With r2SCAN+rVV10, we obtain for the (210) surface of LaRhSi in P213 a work function φ of 3.62 eV. With r²SCAN, we obtain for Si(SeO3)2 in Pa-3 a net magnetic moment μ of 0.00 μ_B/atom. Calculations on Cd knocked out of GaSb at −2% strain with PBEsol Born-Oppenheimer dynamics yield a displacement threshold of 5.45 eV. With VASP (PBEsol), we obtain for the Ag Σ5(310) GB with both Cu and Y a work of separation (WoS) of 2.39 J/m², a solute segregation energy ΔE$_{seg}$ of -0.698 eV per solute and a grain boundary excess length of 1.65 Å. Calculations on the (001) surface of Nb3Rh2Bi2 in I4/mmm with r2SCAN+rVV10 yield a work function φ of 3.98 eV. With DD-r2SCANH, we obtain for calcite calcium carbonate in R-3c an offset of the lowest direct gap above the band gap computed with DD-r²SCANH of 0.33 eV. Calculations on LaNi$_{2}$In in Pmma with r²SCAN yield a volume of 19.3 Å³/atom. Calculations on Sr$_{2}$Cu$_{2}$O$_{5}$ in Pmmm with r²SCAN yield a net magnetic moment μ of 0.00 μ_B/atom. Calculations on tetragonal YOCl in P4/nmm with r²SCAN yield a volume of 16.9 Å³/atom. Experiment gives it a volume of 16.75 Å³/atom (diffraction). Calculations on Si: silicon with 1 B, 1 P and 1 H added, and 1 Si removed, in charge state +1, structure 3f1442 with our DFT code (PBEsol) yield an energy relative to the initial configuration of -0.64 eV. Calculations on Ba$_{2}$IrPtGa$_{2}$ in P2$_{1}$ with r2SCAN+rVV10 yield a volume of 26.2 Å³/atom. Calculations on caesium aluminate (CsAlO$_{2}$) in Fd-3m with an optimally tuned hybrid (PBE-based, with a spin-orbit correction) yield a calculated E$_{g}$^dir − E$_{g}$ (optimally tuned hybrid) of 0.00 eV. With our DFT code (PBE-D4), we obtain for Mg2(terephthalate)(terephthalate)(tetrazine) an energy released on binding CF$_{4}$ of 20.1 kJ mol⁻¹, an energy released on binding CHF$_{3}$ of 35.0 kJ mol⁻¹, a largest cavity diameter of 9.22 Å and a limiting pore diameter of 7.2 Å. Calculations on a neutral vacant oxygen site ($\mathrm{Va_{O}}$) in Ba$_{2}$MnTeO$_{6}$ in Fm-3m with r2SCAN+U yield a vacancy-induced change in total magnetic moment of 0.00 Bohr magnetons. With r²SCAN, we obtain for La$_{2}$(CN$_{2}$)NCl in Cmmm an area-weighted mean surface energy from the Wulff construction of 0.62 J/m², a surface area fraction of the dominant form on the equilibrium crystal shape of 77 %, a flatness of the minimum-surface-energy crystal shape of 1.22, an equilibrium crystal shape (ECS) elongation of 1.53 and an E$_{form}$ (5 nm NP) of -1.490 eV atom⁻¹. Calculations on the (112) CaPdPtSi$_{2}$ surface in I4mm with r²SCAN yield a surface energy per unit area of 1.10 J/m². Calculations on hafnium nitride iodide (HfNI) in R-3m with rev-vdW-DF2 yield a net magnetic moment μ of 0.00 μ_B/atom. With r²SCAN, we obtain for TlSnF$_{3}$ in R3c a conduction-band effective mass of 0.95 m_0. Calculations on the (001) LaRhGe surface in Pmmn with r2SCAN+rVV10 yield a work function φ of 2.37 eV. With r2SCAN+rVV10, we obtain for the (112) Ba$_{5}$Si$_{3}$ surface in I4/mcm a surface energy per unit area of 0.55 J/m². Calculations on Nb$_{5}$AuSb$_{2}$ in P-4m2 with GGA-PBEsol yield a volume of 18.2 Å³/atom. With VASP (PBEsol with hybrid band edges), we obtain for germanium (dopant: gallium, concentration: 10^20.33 atoms/cm³, growth temperature: 600 °C) a decimal logarithm of the hole number density per cubic centimetre of 20.33 and an acceptor ionisation energy of 0.00817 eV. With r2SCAN+U, we obtain for BaMn$_{2}$O$_{3}$ in Immm a maximum on-site magnetic moment of 4.03 Bohr magnetons, a saturation magnetisation μ_0M_s of 0.00 T and an energetic preference for ferromagnetism over the lowest-lying alternative ordering of -79 meV per magnetic atom. When it is measured, the ordered moment is 4.7 μB (for Mn, roughly, at 3 K, by neutron diffraction, on a powder). Calculations on Ac$_{2}$Cu$_{2}$In in P4/mbm with r²SCAN yield a net magnetic moment μ of 0.00 μ_B/atom. With r²SCAN, we obtain for NbBS in R-3m a net magnetic moment μ of 0.00 μ_B/atom. With r2SCAN+rVV10, we obtain for Rh$_{5}$VTe$_{2}$S$_{2}$ in P4mm a ρ$_{calc}$ of 8.55 g/cm^3, a cohesive energy of 4.87 eV atom⁻¹ and a DOS(E$_{F}$) of 0.528 per eV per atom. Calculations on Ac$_{8}$(AsO$_{3}$)$_{7}$(AsO$_{4}$) in Pm with r²SCAN yield an E$_{form}$ of -2.68 eV atom⁻¹. With r²SCAN, we obtain for SmRh$_{3}$B$_{2}$ in P6/mmm a volume of 13.3 Å³/atom. Experiment gives it a volume of 13.25 Å³/atom (diffraction). With VASP (PBEsol with hybrid band edges), we obtain for GaAs doped to 10^17.35 cm⁻³ with magnesium, grown at 720 °C in 10^−1 bar of hydrogen with the anion chemical potential a fraction 0.4 of the way from the anion-poor to the anion-rich limit, and subsequently annealed at 550 °C a decimal logarithm of the hole number density per cubic centimetre of 17.32, a compensating charge density (log10 of the value in cm⁻³) of 12.83 and a supersaturation (μ − μ$_{sat}$) of -0.388 eV. With r²SCAN, we obtain for PbZrW2S6 in P63/m a calculated lowest direct bandgap of 0.69 eV. With r2SCAN+rVV10, we obtain for gallium(I) chloride (GaCl) in Cmcm a calculated bandgap of 1.39 eV. With r2SCAN+rVV10, we obtain for Ca$_{3}$Sn$_{4}$Se$_{7}$ in R-3m a net magnetic moment μ of 0.00 μ_B/atom.